Computed values

Crystal  Symmetry  Case  Functional  Remark  net spin moment [Bohr magnetons per atom]  observed
MnSeTe  -  isolated sheet, two layers, parallel, Se over Se  r2SCAN+rVV10  -  1.02  -
Ir3Ni2  #166  -  MS0  doubtful  0.29  -
MoWFe6  Amm2  1 + 1 superlattice  PBEsol  -  1.30  -
Zr2Sc2Co3Ga  #99  2 + 2 superlattice  PBEsol  -  0.21  -
MnCoSi  #194  -  HSE06  -  1.46  -
Mn2Ga2Se5  -  isolated sheet  rVV10  not the ground state  1.05  -
Ti5Cr  P-62m  -  r2SCAN  -  0.34  -
Rb2MnBr4  #139  -  r2SCAN  not the ground state  0.71  -
CrWMn2O8  #38  1 + 1 superlattice  r2SCAN  -  0.83  -
VMoMnGe  #216  -  r2SCAN  not the ground state; doubtful  0.50  -
CaCoAuSiGe  Imm2  1 + 1 superlattice  r2SCAN  -  0.30  -
TaNbCr3Co  P2/m  1 + 1 superlattice  PBEsol  -  0.06  -
Co2NiCuAl2In2  Pmm2  1 + 1 superlattice  LDA  -  0.00  -
TaMnNi2  #139  -  PBEsol+SOC  -  0.60  -
NbFeCo4  F-43m  -  HSE06  -  1.53  -
NaCuMnTe2  #156  -  r2SCAN  -  1.00  -
SmBiO2Br2  #99  1 + 1 superlattice  HSE06+D3(BJ)  -  0.83  -
iron dichloride (FeCl2)  -  isolated sheet, two layers, parallel, Cl over Fe  HSEsol  -  1.33  -
L21 NbCo2Al  -  -  SCAN  -  0.50  saturation moment per atom 0.3375 μB
SmCoGe  #129  -  N12  -  1.99  -
UBiTe  #129  -  PBEsol  -  0.90  saturation moment per atom 0.7333 μB (single crystal, along c, 2 K, VSM magnetisation against field)
chromium thiochloride (CrSCl)  -  isolated sheet  HISS  -  1.00  -
MgMnSe2  #129  4 + 4 superlattice  MVS  not the ground state  1.25  -
GdErB3C2  #38  1 + 1 superlattice  HISS  -  1.48  -
MoNi3Cu4  #115  -  r2SCAN+rVV10  -  0.24  -
LuVCo4  #216  -  r2SCAN  -  1.34  -
TiCrMo2C2N2  #156  1 + 1 superlattice  PBEsol  -  0.06  -
Cs2NiRhS4  #10  3 + 3 superlattice  HSE06  -  0.12  -
AgRhCo  #25  -  LDA  -  0.73  -
HfFeZn2Ag2  #115  2 + 2 superlattice  HSE06  -  0.35  -
neptunyl difluoride (NpO2F2)  -  isolated sheet, two layers, parallel, O over O  PBEsol+U+SOC  -  0.19  -
Na2TiCrSe4  #10  -  r2SCAN  -  0.50  -